Calculated properties

In experiments on TaN (P63/mmc), the volume is 9.89 Å³/atom (diffraction). We ran PBEsol on tantalum nitride (P63/mmc) and found that its volume is 10.6 Å³ per atom.

When an isolated sheet of BiSnSbSe4 is calculated with PW91, the theoretical smallest direct gap is 0.871 eV.

When ScBN2 (P-6m2) (keeping the AlBN2 lattice) is calculated with rev-vdW-DF2, the density of states within about 0.2 eV of the Fermi level is 0.404 states/eV per atom.

When Al2Sc2YP5 (R3m) is calculated with PBE, the density is 3.470 g/cm³, the mean distance to the nearest neighbour is 2.606 Å, the lattice constant a is 3.743 Å, the lattice constant c is 45.86 Å and the mean distance from the P site to its 6 nearest neighbours is 2.650 Å.

When ordered In0.25Ga0.25Al0.5N (P-42m) is calculated with HSE06, the theoretical band gap is 2.96 eV.

When ordered In0.5Al0.5N (P-6m2) is calculated with PBE, the volume is 13.0 Å³ per atom.

When an isolated sheet of ordered TiNCl0.75Br0.25 is calculated with HSE06, the theoretical smallest direct gap is 1.534 eV.

When RbCsO (F-43m) is calculated with PBEsol, the bulk modulus is 26 GPa.

When GaBiO3 (Imma) is calculated with PBEsol, the theoretical smallest direct gap is 1.795 eV.

When unstrained ZnS (β (cubic), F-43m) is measured, the density is 4.1 g/cm³ (theoretical density). We ran PBE on zinc-blende ZnS (-1% uniaxial deformation along [110]) and found that its density is 4.027 g/cm³, its mean distance to the nearest neighbour is 2.352 Å, its shortest distance from S to its first shell of neighbours is 2.352 Å, its longest distance from S to its first shell of neighbours is 2.357 Å and its mean transverse strain is 0.286 %.

When FeCrSrO4 (Cmc21) is calculated with r2SCAN, the theoretical gap between filled and empty bands at the mesh's k-points, which can be wider than the band gap (0 if under 0.1 eV) is 0.84 eV.

We ran HSEsol on an isolated sheet of ordered Sn0.5Si0.5F4 and found that its ionization potential is 12.44 eV.

We ran PBEsol on RuCoAl (I4mm) and found that its volume is 12.5 Å³ per atom.

When Ga2BAs3 (P3m1) (+2% biaxial strain in the (0001) plane, other dimensions held) is calculated with PBEsol, the theoretical band gap is 0.00 eV.

When an isolated sheet of molybdenum disulfide (+1.2% in-plane biaxial strain) is calculated with r2SCAN, the ionization potential is 6.00 eV.

When Al6GaP7 (R3m) is calculated with PBE, the theoretical smallest direct gap is 2.121 eV.

We ran PBE on TaZrSi4 (Pmma) and found that its theoretical band gap is 0.00 eV.

We ran PBE on Cr2MoSi6 (C222) (under biaxial strain of -0.8% in the (001) plane) and found that its longest distance from Si to its first shell of neighbours is 2.626 Å and its strain normal to the (001) plane is 0.441 %.

When an isolated sheet of vanadium dioxide is calculated with PBE, the density of states within about 0.2 eV of the Fermi level is 0.503 states/eV per atom, the spin polarisation near the Fermi level is -65.84 % and the largest spin moment on one atom is 0.585 μB.

We ran PBE on Ni2HfSi2 (I4/mmm) (under biaxial strain of -1.2% in the (001) plane) and found that its density of states within about 0.2 eV of the Fermi level is 0.560 states/eV per atom, its energy relative to the unstrained cell is 2.701 meV/atom and its mean in-plane stress, positive in tension is -2.683 GPa.

We ran r2SCAN on In2ScN3 (Cmc21) (-1% uniaxial deformation along [001]) and found that its lattice constant a is 10.66 Å, its lattice constant b is 6.150 Å, its lattice constant c is 5.558 Å, its density is 5.772 g/cm³, its mean distance to the nearest neighbour is 2.123 Å and its shortest distance from In to its first shell of neighbours is 2.162 Å.

When ordered Sn0.25Ge0.75S (Pm) (keeping the SnGe3Se4 lattice) is calculated with rev-vdW-DF2, the mean distance to the nearest neighbour is 2.476 Å and the mean distance from the S site to its 3 nearest neighbours is 2.551 Å.

We ran MACE-MPA-0 (machine-learned potential) on Sn4NiAu3 (P-3m1) and found that its shear modulus (Hill average) is 22.32 GPa, its Young's modulus (Hill average) is 61.19 GPa, its elastic constant C11 is 104.4 GPa, its elastic constant C12 is 71.17 GPa, its elastic constant C13 is 58.38 GPa and its elastic constant C33 is 124.6 GPa.

We ran PBEsol on skutterudite iridium triphosphide and found that its volume is 16.1 Å³ per atom.

When ReAuO4 (I41/a) is calculated with PBEsol (remark: doubtful: it relaxed to a cell whose proportions differ from the given one's by over 8%), the theoretical smallest direct gap is 0.999 eV.

We ran PBEsol on ordered Ge1.5Si1.5N4 (R3) (-2.4% uniaxial deformation along [0001]) and found that its mean electron mass is 0.39 electron masses.

When HfWSe4 (P-6m2) is calculated with r2SCAN, the density of states within about 0.2 eV of the Fermi level is 0.131 states/eV per atom.

We ran r2SCAN on NbRuSr2O6 (P4/mmm) (1.5 GPa) and found that its net moment is 0.10 μB per atom.

We ran SevenNet-0+D3(BJ) (machine-learned potential) on ZrSc2PbO6 (P4/mmm) (remark: without LO-TO splitting) and found that its top optical phonon is 852 cm⁻¹.

In experiments on GaP0.5As0.5 (alloy, F-43m), the smallest direct gap is 2.04 eV (polycrystal, 1e+17 carriers per cm³, 300 K, electroreflectance). We ran PBEsol+D3(BJ)+SOC on ordered GaP0.5As0.5 (Cm) (-0.8% uniaxial deformation along [001]) and found that its theoretical smallest direct gap is 0.860 eV.

We ran PBEsol on MgCuBi (F-43m) (on the lattice of MgCuSn) and found that its mean distance to the nearest neighbour is 2.666 Å and its mean distance from the Bi site to its 4 nearest neighbours is 2.666 Å.

When ordered RuGe0.25Si0.75 (R3) (keeping the Ni4GeSi3 lattice) is calculated with r2SCAN, the theoretical smallest direct gap is 0.298 eV.